DFT results

monoclinic Ge2BiSbTe5 [#8] was studied in DFT-PBE (remark: doubtful: it includes the strain energy of another functional's geometry), where its enthalpy of formation equals -0.1 eV per atom.
the orthorhombic CoNiGeSi(010) surface [#26] (11.8 Å thick layer) was studied in DFT-PBEsol, where its E_vac − EF equals 4.4 eV.
Within DFT-PBE, the orthorhombic Zr3RhCu2(100) surface [#65] (9.1 Å thick layer) is found to have a DOS within ~0.2 eV of EF of 1.159 states/eV per atom.
Within DFT-PBEsol, a neutral Ge-on-Si antisite (6-fold site) in GeSi2N4 [R3m] (28-atom cell) is found to have a mean outward relaxation of the nearest neighbours around the defect of 0.059 Å and a largest host-atom relaxation distance of 0.066 Å.
Within PET-OMat-S (machine-learned potential), orthorhombic YAlIn2N4 [#65] is found to have a shear modulus (VRH average) of 83.98 GPa, an aggregate Young's modulus Y (VRH) of 216.5 GPa, a highest Γ-point phonon frequency of the simulation cell of 581.0 1/cm, a mixing enthalpy with respect to Cmmm YAl3N4 and Cmmm YIn3N4 of 38.53 meV/atom, an isotropic Poisson ratio (VRH) of 0.289 and a longitudinal sound velocity vl (polycrystalline) of 6.451 km/s.
tetragonal TaRuN [#129] was studied in DFT-PBE, where its DOS within ~0.2 eV of EF equals 0.722 states/eV per atom, its shear modulus (VRH average) equals 153.8 GPa, its aggregate Young's modulus Y (VRH) equals 392.6 GPa, its elastic tensor component C11 equals 522.6 GPa, its elastic tensor component C12 equals 245.3 GPa and its elastic tensor component C13 equals 178.6 GPa.
Within DFT-PBEsol, monoclinic ordered PtGe0.5Si0.5 [#11] is found to have a lattice parameter along the a axis of 5.656 Å, a b-axis length of 3.643 Å, a c-axis length of 6.041 Å and a ∠(a, c) of the conventional cell of 90.28 °.
ε-Cu3Sn [#59] was studied in DFT-PBEsol, where its lattice parameter along the a axis equals 4.264 Å, its b-axis length equals 5.443 Å, its c-axis length equals 4.776 Å, its crystal density equals 9.269 g/cm3, its mean distance to the closest neighbouring atom equals 2.598 Å and its shortest interatomic contact equals 2.566 Å. Measurements on it find a = 4.32, b = 5.49, c = 4.74 Å (diffraction, on the paper's own axes) and a density of 8.9 g/cm³ (orthorhombic Cu3Ti type).
Within DFT-PBEsol, the FeB-type TiSi(001) surface [#62] (9.9 Å thick layer) is found to have a surface energy γ of 2.7 J/m².
orthorhombic HfZrNb3CN4 [#44] was studied in SevenNet-0 (machine-learned potential) (remark: doubtful: the cell and its end members may not have kept one structure), where its mixing enthalpy with respect to Immm Zr2Nb3CN4 and Immm Hf2Nb3CN4 equals -0.814 meV/atom.
A neutral Zr vacancy (site 2 of 3) in ZrSiC2 [P3m1] (36-atom cell) was studied in DFT-PBEsol (remark: doubtful: the moment doesn't fit the electron count, so bands are partly filled on this k-mesh), where its total spin moment per cell equals 1.874 μB and its largest local spin magnetic moment μ_spin equals 0.282 μB.
Within HSE06@PBE, hexagonal Y2SSe2 [#187] is found to have a calculated band gap of 1.9 eV.